Calculated properties

PET-OMat-S (machine-learned potential) predicts that Hg₂Mg₂S₃Se in P3m1, no. 156 has a G_VRH of 16.90 GPa, an isotropic Young's modulus in the Voigt–Reuss–Hill (VRH) scheme of 45.53 GPa, a C11 of 73.62 GPa, a C12 of 41.42 GPa, a C13 of 33.81 GPa and a C33 of 80.79 GPa.
PET-OMAD-S (machine-learned potential) predicts that CaAgZn in C2/m, no. 12 (-1.5% (001) biaxial strain) has a strain energy per atom of 2.562 meV atom⁻¹ and an average in-plane normal stress (+ tensile, − compressive) of -1.300 GPa.
When ZrO2 (ZrO2 type, 7-coordinated, P21/c) is measured, the bulk modulus is 210 GPa. PET-OMat-S (machine-learned potential) gives rutile-type ZrO₂ an incompressibility of 195 GPa.
PBE+D3(BJ) gives SnPtS2Se2 in P2/m a lowest ω_opt(Γ) (< 0 if imaginary) of 92.66 cm^-1.
PBE predicts that InGaAl₂O₆ in Cm, no. 8 (uniaxial strain ∥ [100]: -2%) has an electron effective mass of 0.27 m_0.
In the lab, CdTe (zincblende, F-43m) shows a bulk modulus of 42 GPa (powder, high-pressure XRD). PBEsol gives wurtzite CdTe in P6₃mc, no. 186 an incompressibility of 42 GPa.
r2SCAN gives InAlN₂ in Pna2₁, no. 33 a hole effective mass (harmonic mean over directions) of 0.555 m_0.
As measured, SnO2 (P42/mnm) has a band gap of 3.5 eV (n-type electrode). GW (G₀W₀@PBE) gives rutile SnO₂ in P4₂/mnm, no. 136 a calculated min. direct gap of 2.343 eV.
LAK gives Sc₃InGa₂N₆ in C2/m, no. 12 (C2/m site ordering, fraction of unlike pairs = 53%) (remark: doubtful: it includes the strain energy of another functional's geometry) an energy difference ΔE with respect to the C2 ordered configuration of -0.909 meV atom⁻¹.
PET-OMat-S (machine-learned potential) gives HfTa₂C₃ in C2/m, no. 12 a G_VRH of 190.1 GPa and an isotropic Young's modulus in the Voigt–Reuss–Hill (VRH) scheme of 466.7 GPa.
As measured, unstrained BN (hexagonal, P63/mmc) has a highest zone-centre phonon of 1370 cm⁻¹ (Lorentz oscillator parameters from literature infrared data). r2SCAN+rVV10 gives BN in Fmm2 (-2% uniaxial strain along [010]) (remark: without LO-TO splitting) a highest-frequency Γ mode without LO–TO splitting of 1364 cm^-1.
HSE06@PBE gives CdZnTe2 in P3m1 (+1% biaxial strain in the (0001) plane) a calculated min. direct gap of 1.444 eV.
LDA predicts that CoSb₆Te₂ in P-62m, no. 189 has an average volume per atom of 25.2 Å3/atom.
PBE0@PBE gives Ag₆STeI₂ in C2, no. 5 a calculated min. direct gap of 2.046 eV.
r2SCAN gives NaTlNi₂O₃ in P2₁2₁2₁, no. 19 a highest spin moment of any atom of 1.580 Bohr magnetons.
r2SCAN gives TiMn2 in P63/mmc (-2.25% biaxial strain in the (0001) plane) (remark: doubtful) a strain energy per atom of 14.75 meV atom⁻¹.
Measurements on InAs (F-43m) find a volume of 27.79 Å³/atom (diffraction). GFN1-xTB (tight binding) gives ZB InAs an average volume per atom of 28.2 Å3/atom.
In the lab, InN (P63mc) shows a volume of 15.39 Å³/atom (diffraction). CHGNet 0.3.0 (machine-learned potential) gives rock salt InN in Fm-3m, no. 225 an average volume per atom of 13.2 Å3/atom.
PBE gives Li₄CuCoO₄ in P2/m, no. 10 (-0.5% (001) biaxial strain) a net spin moment of 0.20 μB per atom.
PBE predicts that VMn₃O₈ in C2/m, no. 12 (remark: doubtful) has a mean distance d_avg of the 6 nearest atoms from the V site of 1.901 angstrom.
LDA gives MnCoNi₂ in Pmmm, no. 47 (uniaxial strain ∥ [010]: +1.5%) a density of states N(E) averaged over approximately EF ± 0.2 eV of 1.405 states/eV per atom, an average band velocity magnitude at EF of 1.945 10⁵ m/s, a spin polarisation near the Fermi level of 3.43 % and a highest spin moment of any atom of 2.630 Bohr magnetons.
LDA predicts that TiTaWSi₆ in P2, no. 3 has a density of states N(E) averaged over approximately EF ± 0.2 eV of 0.343 states/eV per atom.
As measured, BiNbO4 (phase not stated) has a density of 7.297 g/cm³ (from XRD lattice parameters). PBE gives BiNbO₄ in P-4m2, no. 115 a cell parameter a of 3.609 angstrom, a length of lattice vector c of 5.912 angstrom, a calculated density of 7.891 g/cm³ and an average nearest-neighbor distance of 2.130 angstrom.
PBE gives SnSi₂O₆ in C222, no. 21 (+3% (100) biaxial strain) a cell parameter a of 5.102 angstrom, a cell parameter along the b axis of 9.910 angstrom, a length of lattice vector c of 6.090 angstrom, a calculated density of 2.921 g/cm³, an average nearest-neighbor distance of 1.668 angstrom and a shortest bond length from O to its first coordination sphere of 1.626 angstrom.
PBE gives GaAl₆PAs₆ in Imm2, no. 44 (remark: doubtful) an electron effective mass of 0.36 m_0.
When unstrained NiAs2 (Pnnm) is measured, the volume is 16.29 Å³/atom (diffraction). PET-OMAD-S (machine-learned potential) predicts that NiAs₂ in C2/c, no. 15 (uniaxial strain ∥ [001]: +3%) has an average volume per atom of 17.2 Å3/atom.
Experiment gives SnSe (Fm-3m) a volume of 27.27 Å³/atom (diffraction). PW91 predicts that rock salt SnSe has an average volume per atom of 27.6 Å3/atom.
HSE06 predicts that HfZr₂TiSe₈ in P-4m2, no. 115 has a calculated min. direct gap of 0.906 eV.
PBE gives GeSb₂S₂Te₂ in Imm2, no. 44 a cell parameter a of 5.675 angstrom, a cell parameter along the b axis of 5.948 angstrom, a length of lattice vector c of 13.08 angstrom, a calculated density of 4.780 g/cm³ and an average nearest-neighbor distance of 2.631 angstrom.
LDA predicts that 1T-TiSe2 in P-3m1 (+1.5% biaxial strain in the (0001) plane) (remark: without LO-TO splitting) has a highest-frequency Γ mode without LO–TO splitting of 305 cm^-1.
PBE+D4 predicts that Al₂PSb in P-4m2, no. 115 has a G_VRH of 37.68 GPa, an isotropic Young's modulus in the Voigt–Reuss–Hill (VRH) scheme of 95.33 GPa, a C11 of 127.1 GPa, a C12 of 26.69 GPa and a C13 of 49.89 GPa.
Experiment gives unstrained BaSi2 (P-3m1) a volume of 25.20 Å³/atom (diffraction). r2SCAN predicts that trigonal BaSi₂ in P-3m1, no. 164 (-4.5% (0001) biaxial strain) has an average volume per atom of 24.1 Å3/atom.